Calculated properties

compound  space group  case  functional  remark  result  lab value
Sr2MoNbO6  #123  -  LDA  -  density of states within about 0.2 eV of the Fermi level 0.226 states/eV per atom  -
zinc-blende AlAs  #216  -  r²SCAN  -  shear modulus (Hill average) 44.80 GPa; Young's modulus (Hill average) 112.4 GPa; elastic constant C11 117.0 GPa; elastic constant C12 56.06 GPa; elastic constant C44 57.97 GPa  shear modulus 42.4 GPa, Young's modulus 116 GPa, C11 119 GPa (zincblende, 298 K), C12 57 GPa, C44 59 GPa
BiAsCr2O6  #146  -  PET-OMat-S (machine-learned potential)  -  shear modulus (Hill average) 54.42 GPa; Young's modulus (Hill average) 141.6 GPa; elastic constant C11 224.2 GPa; elastic constant C12 120.1 GPa; elastic constant C13 80.02 GPa; elastic constant C33 126.2 GPa  -
WMoSe4  Pmmn  -1% uniaxial strain along [010]  MACE-MPA-0+D3(BJ) (machine-learned potential)  -  energy relative to the unstrained cell 0.498 meV/atom; uniaxial stress, positive in tension -0.781 GPa  -
ordered Cd0.5Hg0.5CS3  #148  -  PBE  doubtful: the gap is so narrow that the bands may be inverted  mean electron mass 0.39 electron masses  -
delafossite CuTaN2  #166  +0.8% (10-10) biaxial strain  GLLB-SC  -  hole mass (harmonic mean over directions) 0.439 m_e  -
alpha-Si3N4  -  -  PET-OMat-S (machine-learned potential)  -  volume 11 Å³ per atom  volume 10.49 Å³/atom (diffraction)
ordered SnS1.25Se0.75  #160  -0.8% (0001) biaxial strain  MACE-MPA-0 (machine-learned potential)  -  volume 25 Å³ per atom  -